First-principles data

1. Hf$_3$Te$_2$ [I4/mmm], +4.5% uniaxial strain along [100], other dimensions held: r2SCAN+D3(BJ) average nearest-neighbor distance ⟨d$_{NN}$⟩ 2.965 Å, minimum first-shell distance around Hf 2.961 Å, longest Hf–neighbour distance in the first coordination sphere 3.848 Å
2. As$_2$Ga$_3$P [P3m1], +0.5% uniaxial strain along [0001]: GFN1-xTB (tight binding) volume per atom 24 Å^3/atom
3. Al$_3$RhSn$_2$Zr$_3$ [P-62m]: PET-OMat-S (machine-learned potential) (remark: without LO-TO splitting) top zone-centre optical mode 328 cm^-1
4. AsCd$_2$O$_6$Y [R3]: r²SCAN crystal density 6.654 g/cm3, average nearest-neighbor distance ⟨d$_{NN}$⟩ 1.957 Å, a 5.476 Å, cell parameter along the c axis 13.97 Å, avg. NN distance at the As site (6 neighbors) 1.849 Å
5. FeSi2 [Fm-3m], +0.5% biaxial strain in the (111) plane: r²SCAN volume per atom 13 Å^3/atom [lab value: unstrained FeSi2 (P4/mmm): volume 12.47 Å³/atom (diffraction)]
6. As$_4$NbSe$_4$Ta$_3$ [Pm]: BEEF-vdW volume per atom 20 Å^3/atom
7. Pt$_4$Ta [I4/m]: HSE06 theoretical E$_g$ 0.0 eV
8. LiRbS$_2$Zn [C2/c], +1.5% biaxial strain in the (100) plane: PBEsol wavenumber of the lowest-lying optical phonon at the Brillouin zone centre (negative if imaginary) 40.73 cm^-1, direction-averaged optical dielectric constant 4.447, n$_{avg}$ (long-wavelength limit, mean over directions) 2.109